DFT results

Bi2GeTe4 [R3m], antimony at the bismuth position (Sb_Bi) (site 2 of 2), 1 of 8 replaced by rev-vdW-DF2 -> theoretical widest gap near the Fermi level 0.303 eV, theoretical gap between filled and empty levels 0.303 eV; vs experiment: undoped Bi2GeTe4 (trigonal, R-3m): band gap = 0.19 eV
tetragonal silver indium selenide, neutral silver-on-selenium antisite (Ag_Se), 32-atom simulation cell by PBEsol -> theoretical widest gap near the Fermi level 0.329 eV, theoretical gap between filled and empty levels 0.000 eV; vs experiment: undoped AgInSe2 (chalcopyrite, I-42d): band gap = 1.24 eV (direct)
Cd2SeTe [P3m1], neutral tellurium-on-selenium antisite (Te_Se), 36-atom simulation cell by HSE06@PBE -> theoretical widest gap near the Fermi level 0.984 eV, theoretical gap between filled and empty levels 0.984 eV
boron arsenide, silicon at the boron position (Si_B) in a sheet, 1 of 16 replaced by PBEsol -> theoretical widest gap near the Fermi level 0.316 eV, theoretical gap between filled and empty levels 0.276 eV
RuSe2 [Pnnm], I substituting for Se, 12.5% I by rev-vdW-DF2 -> theoretical widest gap near the Fermi level 0.293 eV, theoretical gap between filled and empty levels 0.000 eV; vs experiment: undoped RuSe2 (Pa-3): band gap = 0.76 eV (single crystal, optical absorption)
Ba2O6TiZr [P4mm], neutral missing oxygen atom (v_O) (next to 2 Zr), 40-atom simulation cell by PBE (remark: doubtful) -> theoretical widest gap near the Fermi level 2.234 eV; vs experiment: undoped Ba2O6TiZr (alloy, Pm-3m): band gap = 3.3 eV (diffuse reflectance)
Li2NbO6Ta [R3], sodium at the lithium position (Na_Li) (site 1 of 2), 1 of 8 replaced by PBE0@PBE -> theoretical widest gap near the Fermi level 6.077 eV, theoretical gap between filled and empty levels 6.077 eV
AlAs3GaIn [Pm], neutral aluminum-on-gallium antisite (Al_Ga) (site 1 of 2), 24-atom simulation cell by PBEsol -> theoretical widest gap near the Fermi level 0.523 eV, theoretical gap between filled and empty levels 0.523 eV
CdMg6O8Zn [P4/mmm] by HSE06 -> theoretical widest gap near the Fermi level 2.947 eV, theoretical gap between filled and empty levels 2.947 eV
Al2GaInO6 [Cm], neutral missing oxygen atom (v_O) (site 2 of 6), 30-atom simulation cell by PBE0@PBE -> theoretical widest gap near the Fermi level 2.821 eV, theoretical gap between filled and empty levels 2.821 eV
AgBiP2Se6, 2D form by r2SCAN -> theoretical widest gap near the Fermi level 1.837 eV, theoretical gap between filled and empty levels 1.837 eV
lithium aluminate [P41212], neutral oxygen interstitial (O_i), 32-atom simulation cell by HSE03 -> theoretical widest gap near the Fermi level 5.979 eV, theoretical gap between filled and empty levels 5.979 eV
Al5As2P3 [I-4m2], silicon at the aluminum position (Si_Al) (next to 4 As), 1 of 25 replaced by PBEsol -> theoretical widest gap near the Fermi level 1.328 eV, theoretical gap between filled and empty levels 0.000 eV
γ-germanium nitride [Fd-3m] by PBE+D3(BJ) -> theoretical widest gap near the Fermi level 2.177 eV, theoretical gap between filled and empty levels 2.177 eV
molybdenum sulfide selenide [P-3m1], tungsten at the molybdenum position (W_Mo) (next to 6 S), 1 of 12 replaced by PBE0@PBE -> theoretical widest gap near the Fermi level 1.799 eV, theoretical gap between filled and empty levels 1.799 eV; vs experiment: MoSeS (Janus 1H monolayer, P3m1): optical gap = 1.75 eV (monolayer, 77 K, photoluminescence)
open-framework silicon (Si24) by PBE0 -> theoretical widest gap near the Fermi level 1.747 eV, theoretical gap between filled and empty levels 1.747 eV; vs experiment: band gap = 1.3 eV (open-framework Si24, quasidirect)